crystal  symmetry  system  method  calculated bandgap [eV]  observed
ZrPt6Cu  #123  at 8 GPa  HSE06 hybrid DFT  0.0  -
PtAuNiGa  P4/nmm  -  r2SCAN meta-GGA  0.0  -
PdAg  #227  -  r2SCAN+SOC  0.0  -
BaHSeI  #186  -  DD-PBE0  5.2  -
CoNi3Ge2  #99  +0.8% biaxial strain in the (001) plane  LAK  0.0  -
ordered IrGe0.4Si0.6  #10  at 4.5 GPa  r2SCAN meta-GGA  0.0  -
Cu2CdGeS2Te2  Ama2  +2.4% biaxial strain in the (100) plane, other dimensions held  DFT (PBEsol)  0.0  -
Ni3GeSe4  #25  -  HSE06 hybrid DFT  0.0  -
LaPbBi2  #123  -  MS-PBEl  0.0  -
InYAl2N4  #156  +3% biaxial strain in the (0001) plane, other dimensions held  evGW@r2SCAN  2.4  -
Y3As2Bi  #164  P-3m1 order with 17% unlike pairs  r2SCAN meta-GGA  0.0  -
Zr2CoSb  #11  -  DFT (PBEsol)  0.0  -
InGaS3  #160  -  HSE06+D3  1.2  InGaS3 (P61): band gap 2.73 eV (imaging spectroscopic ellipsometry)
MnAl  P4/mmm  -1.5% uniaxial strain along [001]  PBEsol+SOC  0.0  -
ordered Cd0.2Hg0.4Zn0.4S  #160  at 8 GPa  HSE06 hybrid DFT  1.4  -
dhcp palladium  -  -  DFT-LDA  0.0  Pd (phase not stated): band gap 0 eV (a metal, no gap)
silicon(IV) selenide (SiSe2)  #194  -  DFT-LDA  0.0  SiSe2 (phase not stated): band gap 2.4 eV
Sr2ZnPSb  Cmc21  at 4 GPa  WC  0.1  -
ordered In0.6Al0.4P0.4As0.6  #44  -  SCAN  1.0  -
CsCl-type RhIn  #221  +0.5% uniaxial strain along [111]  HSE06 hybrid DFT  0.0  -
MgCr3VS8  #160  -  HSE12  0.7  -
Li2CoCrO4  C2/m  -  HSE06 hybrid DFT  3.7  -
TaFe2P2  #164  -  PBEsol+DMFT  0.0  -
HfNiGa  #189  -3% biaxial strain in the (0001) plane  r2SCAN meta-GGA  0.0  -